Q: What does DD-r²SCANH with spin-orbit coupling give for ZnCl2 in I-42d?
A: The DD-r2SCANH minimum direct gap minus fundamental gap is 0.00 eV.

Q: What does optB86b-vdW give for rhombohedral lanthanum oxyfluoride in R-3m, no. 166?
A: The average volume per atom is 16.7 Å^3/atom.
In experiments on it, the volume is 15.96 Å³/atom (diffraction).

Q: What does DFT-PBEsol give for Ba4SnS4F4 in I-42m, no. 121 (window: 120 400)?
A: The position of the strongest Raman peak between 120 and 400 cm⁻¹ is 330 cm⁻¹, the Raman scattering efficiency of the strongest peak in the 120–400 cm⁻¹ range is 452.7 10⁻⁹ per cm and steradian, the total Raman scattering efficiency in the 120–400 cm⁻¹ range (excluding LO modes) is 1148.6 10⁻⁹ per cm and steradian, the area of the most intense Raman band in the 120–400 cm⁻¹ range as a percentage of the full-spectrum area is 36 % and the highest zone-centre vibrational wavenumber excluding the longitudinal-optical (LO) shift is 354 cm⁻¹.

Q: What does DFT-r2SCAN give for La3Zn2Sb3O14 in R-3m, no. 166?
A: The calculated density is 6.54 g/cm3, the energy relative to competing phases is -6 meV per atom and the cohesive energy is 5.24 eV/atom.

Q: What does r²SCAN+rVV10 give for Ca3IrCl3 in Pm-3m, no. 221?
A: The pressure coefficient of the mean refractive index is 10.65 10⁻³ per GPa, the stress-optical constant C_max is 10.3 per TPa and the highest AO figure of merit for longitudinal acoustic waves is 9.08 10⁻¹⁵ s³/kg.

Q: What does DFT-r2SCAN give for Nd2ThC3 in P-3m1?
A: The average volume per atom is 19.0 Å^3/atom.

Q: What does r²SCAN+rVV10 give for CsPd2Bi2 in I4/mmm, no. 139?
A: The average volume per atom is 30.2 Å^3/atom.

Q: What does DFT-r2SCAN give for NaGaOSe in P-62m, no. 189?
A: The ΔHf is -1.53 eV/atom.

Q: What does DFT-r2SCAN give for BaGeP2Se6 in P2_1, no. 4?
A: The electronic part of the relative permittivity (εel) is 6.71.

Q: What does r²SCAN+rVV10 give for SrSb2 in P2_1/m, no. 11?
A: The magnetic moment per atom is 0.00 Bohr magnetons per atom.

Task: estimate the DFT-r2SCAN result for BaGa4 in I4/mmm, no. 139.
Answer: magnetic moment per atom 0.00 Bohr magnetons per atom

Task: estimate the evGW0 result for tellurium tetrachloride (TeCl4) in Fdd2, no. 43.
Answer: theoretical band gap 4.11 eV

Q: What does DFT-r2SCAN give for pyrite-type ruthenium disulfide in Pa-3, no. 205?
A: The ΔHf is -0.70 eV/atom.
Experiment gives it a formation enthalpy of -196.6 kJ/mol (298 K).

Task: estimate the DFT-r2SCAN result for CsKMg2F6 in P6_3/mmc, no. 194.
Answer: ΔHf -3.48 eV/atom

Q: What does DFT-r2SCAN give for SrBeAsH in P3m1, no. 156?
A: The calculated density is 4.38 g/cm3.

Q: What does DFT-r2SCAN give for Na3Pb2La3Se8 in C222, no. 21 (temperature: 300, doping: 18)?
A: The electron conductivity effective mass at n = 10¹⁸ cm⁻³ and 300 K is 0.34 m_e, the electron complexity factor at n = 10¹⁸ cm⁻³ and T = 300 K is 2.6, the peak thermoelectric power factor (PF) for electrons at 300 K with a constant relaxation time of 10 fs is 9.5 μW/(cm K²), the peak thermoelectric power factor (PF) for electrons along the most favorable axis at 300 K with a constant relaxation time of 10 fs is 14.8 μW/(cm K²), the ratio of the maximum n-type power factor along the best axis to the worst-axis power factor at the same carrier concentration and 300 K is 88.2 and the inertial effective mass at 300 K for hole doping of 10¹⁸ cm⁻³ is 0.38 m_e.

Q: What does r²SCAN, for the best-conducting or the mean polarisation give for scandium monotelluride (ScTe) in P6_3/mmc, no. 194?
A: The energy of the lowest-lying plasmon mode for the most conducting or the mean polarization is 2.06 eV.

Q: What does DFT-r2SCAN give for Mg2AuGa3 in R-3m, no. 166?
A: The calculated density is 6.95 g/cm3, the energy relative to competing phases is 141 meV per atom, the cohesive energy is 2.72 eV/atom and the DOS at EF is 0.32 per eV per atom.

Task: estimate the DFT-r2SCAN result for YAgSi in P-6m2, no. 187.
Answer: average volume per atom 20.6 Å^3/atom

Q: What does r²SCAN+rVV10 give for CaCu2Si2 in I4/mmm, no. 139?
A: The solar absorptance αs (flat surface) is 43 %, the −ε′/ε″ (633 nm) is 0.23, the reflectance at 633 nm is 44 %, the luminous transmittance in daylight (10 nm film) is 47 % and the reflectance contrast between polarisations at 633 nm is 15 points.

Q: What does DFT-HSE06 give for LaB3N4 in P-6m2, no. 187?
A: The theoretical minimum vertical gap between the valence and conduction bands is 2.70 eV.

Q: What does r²SCAN+D4 give for lithium tetrachloroiodate (LiICl4) in C2/c, no. 15?
A: The calculated density is 3.01 g/cm3 and the energy relative to competing phases is 7 meV per atom.

Task: estimate the DFT-r2SCAN result for Na3LuF6 in Ia-3, no. 206.
Answer: electronic part of the relative permittivity (εel) 1.88, lowest optical phonon frequency at Γ 59 cm⁻¹ and highest zone-centre vibrational frequency including the LO shift 484 cm⁻¹

Q: What does a learned potential, harmonic, on a structure that the potential relaxed and DFT didn't give for La2Si6O15 in R-3c, no. 167?
A: The lowest zone-center optical phonon frequency (MLIP, imaginary shown as negative) is 63 cm⁻¹, the MLIP highest zone-center phonon frequency without the non-analytical correction is 1241 cm⁻¹, the lowest cell-doubling zone-boundary phonon frequency (MLIP, imaginary modes shown as negative) is 37 cm⁻¹, the imaginary soft-mode frequency from an ML potential (most negative value, 0 if none) is 0 cm⁻¹, the maximum phonon frequency (machine-learning potential) is 1243 cm⁻¹ and the average vibrational frequency calculated with a machine-learned force field is 511 cm⁻¹.